Calculated properties

compound & space group & case & measured & functional & cell volume per atom [Å^3/atom] \\
\hline
rock salt indium(III) arsenide & - & - & InAs (F-43m): volume = 27.79 Å³/atom (diffraction) & HSE06 hybrid DFT & 22.9 \\
NbZr$_4$CN$_4$ & R3m & - & - & MACE-MPA-0 (machine-learned potential) & 12.1 \\
CuNi5Al2 & I4/mmm & - & - & MACE-MPA-0 (machine-learned potential) & 11.4 \\
rock salt indium(III) nitride & Fm-3m & at 1 GPa & InN (P63mc) at ambient pressure: volume = 15.39 Å³/atom (diffraction) & MACE-MPA-0 (machine-learned potential) & 12.9 \\
lanthanum cadmium sulfide La$_2$CdS$_4$ & Fd-3m & - & - & revTPSS & 28.9 \\
TaMoNiAl & F-43m & +0.75% uniaxial strain along [001] & - & TPSS & 14.7 \\
platinum niobium sulfide PtNb$_2$S$_6$ & C2/m & at 4.5 GPa & - & GFN1-xTB (tight binding) & 14.9 \\
CrB-type CoY & - & - & - & DFT (PBEsol) & 19.2 \\